PET-OMat-S (machine-learned potential) run on ordered Cd0.5Zn0.5S [P3m1] (remark: without LO-TO splitting) finished: top zone-centre optical mode = 309 cm-1
PET-OMAD-S (machine-learned potential) run on VRe4 [Fmmm] (remark: without LO-TO splitting) finished: top zone-centre optical mode = 270 cm-1
PET-MAD-S 1.6 (machine-learned potential) run on Sr3Te2O9 [R-3c] (remark: without LO-TO splitting) finished: top zone-centre optical mode = 760 cm-1
PET-OMAD-S (machine-learned potential) run on W3MoGe3Si5 [P4mm] (remark: without LO-TO splitting) finished: top zone-centre optical mode = 423 cm-1
EAM (force field) run on Fe2CoPt3Ni2 [Pmm2] (remark: without LO-TO splitting) finished: top zone-centre optical mode = 263 cm-1
Stillinger-Weber (force field) run on CdZnSSe [P3m1], +3.6% uniaxial strain along [0001], other dimensions held (remark: without LO-TO splitting) finished: top zone-centre optical mode = 412 cm-1
GGA-PBEsol run on ordered Ga0.125Al0.875As [P-4m2], +3% biaxial strain in the (001) plane (remark: without LO-TO splitting) finished: top zone-centre optical mode = 369 cm-1
SevenNet-0 (machine-learned potential) run on InGaSb2 [P3m1], +2% biaxial strain in the (0001) plane, other dimensions held (remark: without LO-TO splitting) finished: top zone-centre optical mode = 159 cm-1
GGA-PBE run on orthorhombic tridymite (SiO2) [C2221], +2.4% uniaxial strain along [100], other dimensions held (remark: without LO-TO splitting) finished: top zone-centre optical mode = 1230 cm-1; vs observed: unstrained SiO2 (P42/mnm): highest zone-centre phonon 966.2 cm⁻¹ (Raman)
PET-OMat-S (machine-learned potential) run on Cr4ZrVC4 [C2/m] (remark: without LO-TO splitting) finished: top zone-centre optical mode = 698 cm-1
CHGNet 0.3.0+D3(BJ) (machine-learned potential) run on AgCoO2 [R-3m], +0.75% uniaxial strain along [0001] (remark: without LO-TO splitting) finished: top zone-centre optical mode = 490 cm-1
SevenNet-0 (machine-learned potential) run on LiBaBi [P-62m], +2% uniaxial strain along [0001] (remark: without LO-TO splitting) finished: top zone-centre optical mode = 198 cm-1
EAM (force field) run on Ti2CuAl2 [R3m] (remark: without LO-TO splitting) finished: top zone-centre optical mode = 277 cm-1
PET-MAD-S 1.6 (machine-learned potential) run on TaSe2, isolated sheet, +2% uniaxial strain in its plane, at right angles to a shortest lattice vector, other dimensions held (remark: without LO-TO splitting) finished: top zone-centre optical mode = 261 cm-1
MACE-MPA-0 (machine-learned potential) run on NbCuCoAg [Pmmm] (remark: without LO-TO splitting) finished: top zone-centre optical mode = 229 cm-1
PET-OMat-S (machine-learned potential) run on Ag5In3Sn4 [Pmm2] (remark: without LO-TO splitting) finished: top zone-centre optical mode = 119 cm-1
MACE-MPA-0 (machine-learned potential) run on RbKAu2 [Fm-3m], at 3 GPa (remark: without LO-TO splitting) finished: top zone-centre optical mode = 124 cm-1
GGA-PBEsol run on GaTe, isolated sheet (remark: without LO-TO splitting) finished: top zone-centre optical mode = 283 cm-1
MACE-MPA-0 (machine-learned potential) run on Ga2InAlSb4 [P3m1] (remark: without LO-TO splitting) finished: top zone-centre optical mode = 281 cm-1
r²SCAN run on zinc-blende CdTe [F-43m], +1% uniaxial strain along [001], other dimensions held (remark: without LO-TO splitting) finished: top zone-centre optical mode = 135 cm-1; vs observed: unstrained CdTe (F-43m): highest zone-centre phonon 141 cm⁻¹ (Raman scattering)
MACE-MPA-0 (machine-learned potential) run on LiSbHf2O6 [I-42m] (remark: without LO-TO splitting) finished: top zone-centre optical mode = 802 cm-1
MACE-MPA-0 (machine-learned potential) run on zinc-blende ZnSe, +1.5% biaxial strain in the (001) plane (remark: without LO-TO splitting) finished: top zone-centre optical mode = 188 cm-1; vs observed: unstrained ZnSe (zinc blende, F-43m): highest zone-centre phonon 205 cm⁻¹ (powder, 300 K, Raman scattering)
EAM (force field) run on Ti2W2Cu [Cm] (remark: doubtful: it relaxed to a cell whose proportions differ from the given one's by over 8%; without LO-TO splitting) finished: top zone-centre optical mode = 308 cm-1
CHGNet 0.3.0 (machine-learned potential) run on SnWO5 [Pmm2] (remark: without LO-TO splitting) finished: top zone-centre optical mode = 800 cm-1